Computed values

- B2CeRu2 in Fddd, no. 70: r2SCAN highest spin moment in any atom-centred sphere 0.65 μ_B
- Gd(NH<sub>3</sub>)Br<sub>3</sub> in #2: r²SCAN+rVV10 highest spin moment in any atom-centred sphere 6.91 μ_B
- ScTiAs in #139: r2SCAN highest spin moment in any atom-centred sphere 0.61 μ_B
- Zr<sub>2</sub>Co<sub>12</sub>B<sub>7</sub> in #174: r2SCAN highest spin moment in any atom-centred sphere 0.91 μ_B
- SrCoO<sub>3</sub> in #20: r²SCAN+U highest spin moment in any atom-centred sphere 0.96 μ_B, avg. spin splitting (VBM − 1 eV to VBM) 0.014 eV, average spin splitting within 1 eV above the conduction band minimum 0.022 eV, energy of the most stable non-altermagnetic spin configuration with respect to the most stable altermagnetic one 2.9 meV per magnetic atom [measured: SrCoO3 (cubic perovskite, Pm-3m): ordered moment = 2.1 μB (polycrystal, for Co, electrochemical synthesis)]
- SrPd<sub>4</sub>O<sub>8</sub> in #166: r2SCAN highest spin moment in any atom-centred sphere 1.27 μ_B
- spinel Cu<sub>2</sub>GeO<sub>4</sub> in #141: r2SCAN highest spin moment in any atom-centred sphere 0.67 μ_B, energy of the most stable non-altermagnetic spin configuration with respect to the most stable altermagnetic one -20 meV per magnetic atom [measured: ordered moment = 0.89 μB (for Cu, roughly, at 2 K, by neutron diffraction, on a powder)]
- BaLaMn2Se5 in P4/mmm: r²SCAN+rVV10 highest spin moment in any atom-centred sphere 3.95 μ_B
- Mg<sub>3</sub>Ti<sub>3</sub>In<sub>2</sub> in #6: r2SCAN highest spin moment in any atom-centred sphere 1.21 μ_B
- Ca<sub>2</sub>CrWO<sub>6</sub> in #2: r²SCAN+U highest spin moment in any atom-centred sphere 2.34 μ_B
- AgBiCo<sub>2</sub>F<sub>8</sub> in #65: r²SCAN+U highest spin moment in any atom-centred sphere 2.63 μ_B
- AuCrGeSe<sub>3</sub> in #63: r2SCAN highest spin moment in any atom-centred sphere 2.93 μ_B, energy of the most stable non-altermagnetic spin configuration with respect to the most stable altermagnetic one -1.2 meV per magnetic atom
- LiV<sub>2</sub>O<sub>5</sub> in #31: r²SCAN+U highest spin moment in any atom-centred sphere 0.64 μ_B, energy of the most stable non-altermagnetic spin configuration with respect to the most stable altermagnetic one -19 meV per magnetic atom
- LaFe<sub>3</sub>Al<sub>2</sub> in #191: r2SCAN highest spin moment in any atom-centred sphere 2.65 μ_B
- AgCu<sub>2</sub>F<sub>6</sub> in #14: r²SCAN+U highest spin moment in any atom-centred sphere 0.78 μ_B, energy of the most stable non-altermagnetic spin configuration with respect to the most stable altermagnetic one -2.0 meV per magnetic atom
- ScFeRh<sub>4</sub>Al<sub>2</sub> in #123: r2SCAN highest spin moment in any atom-centred sphere 3.41 μ_B
- K2Mn(SeO4)2·2H2O in P-1: r²SCAN+U highest spin moment in any atom-centred sphere 4.27 μ_B
- Y2MnNi3As4 in P-4m2: r2SCAN highest spin moment in any atom-centred sphere 3.52 μ_B
- Ba<sub>4</sub>YNp<sub>3</sub>O<sub>12</sub> in #12: r²SCAN+U highest spin moment in any atom-centred sphere 2.56 μ_B
- Sc<sub>2</sub>CoSi<sub>2</sub> in #55: r2SCAN highest spin moment in any atom-centred sphere 0.72 μ_B, energy of the most stable non-altermagnetic spin configuration with respect to the most stable altermagnetic one -12 meV per magnetic atom
- CrCoGe in #194: r2SCAN highest spin moment in any atom-centred sphere 2.91 μ_B, avg. spin splitting (VBM − 1 eV to VBM) 0.078 eV, average spin splitting within 1 eV above the conduction band minimum 0.12 eV, max. current spin polarization P<sub>max</sub> 0.0 %, energy of the most stable non-altermagnetic spin configuration with respect to the most stable altermagnetic one 24 meV per magnetic atom
- KCuCrCl<sub>6</sub> in #5: r²SCAN+U+rVV10 highest spin moment in any atom-centred sphere 2.70 μ_B
- Sr<sub>6</sub>Fe(CN<sub>2</sub>)<sub>2</sub>N<sub>3</sub> in #18: r2SCAN highest spin moment in any atom-centred sphere 2.45 μ_B, energy of the most stable non-altermagnetic spin configuration with respect to the most stable altermagnetic one -48 meV per magnetic atom
- Fe<sub>2</sub>NiIr<sub>5</sub> in #139: r2SCAN highest spin moment in any atom-centred sphere 3.22 μ_B, energy of the most stable non-altermagnetic spin configuration with respect to the most stable altermagnetic one -284 meV per magnetic atom
- CsTl<sub>2</sub>Mn<sub>3</sub>Cl<sub>9</sub> in #166: r²SCAN+U+rVV10 highest spin moment in any atom-centred sphere 4.45 μ_B
- NiRh2Ir in I4/mmm: r2SCAN highest spin moment in any atom-centred sphere 0.67 μ_B
- Cs<sub>2</sub>RbNp<sub>2</sub>O<sub>7</sub> in #2: r²SCAN+U highest spin moment in any atom-centred sphere 1.65 μ_B
- CaMg<sub>6</sub>MnO<sub>8</sub> in #123: r²SCAN+U highest spin moment in any atom-centred sphere 4.19 μ_B
- AgMg<sub>2</sub>Nb<sub>2</sub>O<sub>8</sub> in #2: r2SCAN highest spin moment in any atom-centred sphere 0.48 μ_B
- Na4AgVCl8 in Cmmm: r²SCAN+U+rVV10 highest spin moment in any atom-centred sphere 1.80 μ_B
- Fe<sub>11</sub>O<sub>12</sub> in #2: r²SCAN+U highest spin moment in any atom-centred sphere 3.88 μ_B
- Nb<sub>2</sub>Cr<sub>4</sub>Al<sub>3</sub>C<sub>3</sub> in #15: r2SCAN highest spin moment in any atom-centred sphere 1.17 μ_B, energy of the most stable non-altermagnetic spin configuration with respect to the most stable altermagnetic one -33 meV per magnetic atom